rev-vdW-DF2 gives Li₂TlSbF₆ in R3, #146 an atomic volume of 16.9 Å³ per atom.

r2SCAN gives BeCrF₃ in Pm3̄m, #221 an atomic volume of 9.3 Å³ per atom.

PBEsol predicts that G-phase V₆Ni₁₆Si₇ has an atomic volume of 11.2 Å³ per atom.

r2SCAN+rVV10 predicts that PaTiSe₄ in P2/m, #10 has an atomic volume of 26.5 Å³ per atom.

In experiments on HgTe (F-43m), the volume is 34.01 Å³/atom (diffraction). PBE predicts that coloradoite (HgTe) has an atomic volume of 36.8 Å³ per atom.

PBE gives ScTiSn in P63/mmc an atomic volume of 20.4 Å³ per atom.

HSE06 predicts that RbCaYF6 in P-6 has an atomic volume of 13.9 Å³ per atom.

r2SCAN+U predicts that SrMnGeO₅ in C2/c, #15 has an atomic volume of 12.1 Å³ per atom.

Experiment gives Ta2VO6 (P42/mnm) a volume of 11.05 Å³/atom (diffraction). r2SCAN gives Ta2VO6 in Pnnm an atomic volume of 11.6 Å³ per atom.

r2SCAN+rVV10 gives Fe3TiO6 in R3 an atomic volume of 10.1 Å³ per atom.

Measurements on KClO4 (Pnma) find a volume of 14.80 Å³/atom (120 K, diffraction). PBE predicts that KClO4 in I41/a (no spin) has an atomic volume of 16.3 Å³ per atom.

PBE predicts that Na₅Hg₃ in Cmmm, #65 has an atomic volume of 27.9 Å³ per atom.

r2SCAN predicts that La₃Y₅Mg₅Zn₂ in I4mm, #107 has an atomic volume of 27.9 Å³ per atom.

r2SCANh predicts that Lu3AlO6 in R-3 has an atomic volume of 12.3 Å³ per atom.

r2SCAN+U predicts that Li₃Co₅O₁₀ in C2/c, #15 has an atomic volume of 9.3 Å³ per atom.

In experiments on HgCl2 (Pnma), the volume is 27.37 Å³/atom (diffraction). r2SCAN+rVV10 predicts that HgCl2 in Pnma has an atomic volume of 26.4 Å³ per atom.